| Crystal | Space group | System | Functional | Remark | Result | expt. |
|---|---|---|---|---|---|---|
| V | - | (110) film, about 11 Å thick, with W for the outermost V | LDA | - | density of states within about 0.2 eV of the Fermi energy 1.086 states/eV per atom | - |
| WMoO4 | Cm | - | r2SCAN+D3(BJ) | - | directionally averaged hole effective mass (harmonic mean) 0.491 m₀; shear modulus (VRH average) 64.28 GPa; E$_{VRH}$ 161.8 GPa; Poisson's ratio (Hill) 0.258 | - |
| TiNiSi$_2$ | P4/mmm | - | PBE | - | density of states within about 0.4 eV of the Fermi energy 0.509 states/eV per atom | - |
| In$_6$Al$_2$Te$_7$S | Amm2 | - | PBE | - | heat of formation -0.3 eV atom⁻¹ | - |
| HfSn$_2$GeO$_8$ | P2/m | - | LDA | - | average electron effective mass 0.24 m₀ | - |
| Nb$_4$CN(010) surface | P2$_1$/m | 6.2-Å-thick slab | r2SCAN+rVV10 | doubtful: it includes the strain energy of another functional's geometry | surface energy per unit area 3.3 J m-2 | - |
| rock-salt MgS | Fm-3m | (001) surface, 7.8 Å film | PBE | - | surface energy per unit area 0.4 J m-2 | - |
| TaHgS$_2$(11-20) surface | R-3m | 8.3-Å-thick slab | PBEsol | - | density of states within about 0.2 eV of the Fermi energy 0.234 states/eV per atom | - |
| Co2PtPdSi4 | Pm | Ni substituting for Co (next to 2 Co, 2 Pt and 6 Si), 1 in 8 | PBEsol | - | cell parameter a 5.259 Å; unit-cell edge length b 3.395 Å; unit cell dimension c 5.848 Å; average bond length at the dopant site (10 nearest neighbors) 2.515 Å; lattice volume change on a per-atom basis 0.186 % | - |
| InGa$_5$Al$_2$Se$_8$ | P3m1 | - | SevenNet-l3i5+D3(BJ) (machine-learned potential) | - | C$_{44}$ 6.48 GPa; Poisson's ratio (Hill) 0.311 | - |
| ZrCuSiAs | P4/nmm | Cu$_\text{Si}^{×}$ center, calculated in a cell of 32 atoms | PBE | - | density of states within about 0.4 eV of the Fermi energy 0.242 states/eV per atom | - |
| L12 Cu3Au | Pm-3m | (111) surface, 11.0 Å film | WC | doubtful: it includes the strain energy of another functional's geometry | surface energy per unit area 1.4 J m-2 | - |
| Sb2SSeTe | - | free-standing 2D crystal | PBE | doubtful | electron affinity 4.6 eV | - |
| SnSSe | P3m1 | S$_\text{Se}^{×}$ center (site 2 of 2), calculated in a cell of 24 atoms | LDA | - | calculated widest gap in the density of states around E$_F$ 0.310 eV; calculated HOMO-LUMO energy gap ΔE$_{HL}$ 0.310 eV | SnSSe (alloy, P-3m1): band gap = 1.59 eV (nanostructure, diffuse reflectance) |
| InTe | P6$_3$/mmc | - | HSE06@PBE | - | calculated E$_{gap}$ 0.9 eV | InTe (P63/mmc): band gap = 1.8 eV (film, 2 layers, scanning tunnelling spectroscopy) |
| γ-Y$_2$Si$_2$O$_7$(010) surface | - | 5.4-Å-thick slab | LDA | doubtful: it includes the strain energy of another functional's geometry | surface energy per unit area 1.3 J m-2 | - |
| CrTi3ZrN5 | I4mm | (110) surface, 4.3 Å film | r2SCAN | doubtful: the result may owe much to the strain of another method's geometry | magnetization M 0.3 μ_B/atom | - |
| NaHg$_2$(10-10) surface | P6/mmm | 13.5-Å-thick slab | LDA | - | calculated E$_{gap}$ 0.0 eV | bulk NaHg2 (hexagonal, P6/mmm): band gap = 0 eV (a metal, no gap) |
| cubic AlN(110) surface | F-43m | 6.2-Å-thick slab | HSE06@PBE | - | electron affinity 2.9 eV | AlN (phase not stated): electron affinity = 1.9 eV (clean surface, approximate) |
| Ni$_2$CuZn(110) surface | Fm-3m | 8.0-Å-thick slab | PET-OMat-S (machine-learned potential) | - | surface energy per unit area 1.7 J m-2 | - |
| MnGe(001) surface | P2$_1$3 | 7.1-Å-thick slab | LDA | doubtful: it includes the strain energy of another functional's geometry | surface energy per unit area 1.9 J m-2 | - |
| umangite (Cu$_3$Se$_2$) | - | (100) facet, 9.6-Å-thick slab | r2SCAN | doubtful: it includes the strain energy of another functional's geometry | surface energy per unit area 1.1 J m-2 | - |
| Ga$_4$PAs$_2$Sb(010) surface | Cm | 4.1-Å-thick slab | PET-OMat-S (machine-learned potential) | - | surface energy per unit area 0.4 J m-2 | - |
| alpha-CdSO4(100) surface | Pmn21, orthorhombic | 6.5 Å thick | HSE06@PBE | - | ionization potential (IP) 8.9 eV | - |
| Hf2ZrSe3Te3 | Cm | sheet, 2 layers | PBE+D3(BJ) | - | E$_{vac}$ − E$_F$ 4.9 eV | - |
| baddeleyite (ZrO$_2$) | - | (001) facet, 5.2-Å-thick slab | PBE0@PBE | - | ionization potential (IP) 8.7 eV | - |
| Pb$_2$ZrSnO$_6$ | Pmm2 | - | SevenNet-l3i5 (machine-learned potential) | - | atomic volume 15 Å3/atom | - |
| TiSiC$_2$ | P6$_3$mc | - | PBE | - | heat of formation -0.1 eV atom⁻¹ | - |
| Pd$_3$PtAl$_3$Ge | R3 | - | PW91 | doubtful: it includes the strain energy of another functional's geometry | heat of formation -0.8 eV atom⁻¹ | - |
| α-Ti(10-10) surface | - | 5.1-Å-thick slab | PET-OMat-S (machine-learned potential) | - | surface energy per unit area 1.8 J m-2 | Ti (P63/mmc): mean surface energy = 1.7 J/m² |
| TaMoS$_2$Te$_2$ | P3m1 | Bi$_\text{Te}$ center (next to 3 Mo), 25% Bi substitution | PBE+D3(BJ) | doubtful | density of states within about 0.4 eV of the Fermi energy 0.610 states/eV per atom | - |
| rhombohedral In$_2$O$_3$(0001) surface | - | 4.9-Å-thick slab | revPBE+D3(BJ) | doubtful: it includes the strain energy of another functional's geometry | surface energy per unit area 1.5 J m-2 | - |